compound  symmetry  functional  volume [Å³ per atom]  measured
Zn2Co5Fe  I4/mmm  PET-OMat-S (machine-learned potential)  11.6  -
Hg2MgSe3  Cm  hybrid DFT (HSE06)  28.4  -
MoW2ZrS8  Pmm2  rev-vdW-DF2  18.8  -
Au3RhMn4Sb4  P-43m  DFT-PBEsol  20.5  -
Sc2NiGa  P4/mmm  DFT-PBEsol  16.7  -
Al2Ga3InP6  C2  DFT-PBEsol  21.0  -
NiRu4Hf5  P4/mmm  MACE-MPA-0 (machine-learned potential)  16.9  -
Cu5Ag  P4/mmm  hybrid DFT (HSE06)  13.0  -
Cu2Nb  I4/mmm  DFT (r2SCAN)  13.7  -
Be2SrN2  I4/mcm  DFT (r2SCAN)  11.9  volume 11.93 Å³/atom (diffraction)
HgLiRbKF6  F-43m  r2SCAN-L  14.8  -
Rb8SeSTe2  P2/m  WC  45.0  -
BiHg4Ba4K4Sb3  P-43m  hybrid DFT (HSE06)  36.6  -
Cu7Ir  Pmmm  DFT (r2SCAN)  11.9  -
LuOH  R-3m  DFT (r2SCAN)  11.7  -
Nb5Ge  Cmmm  DFT-PBEsol  16.9  -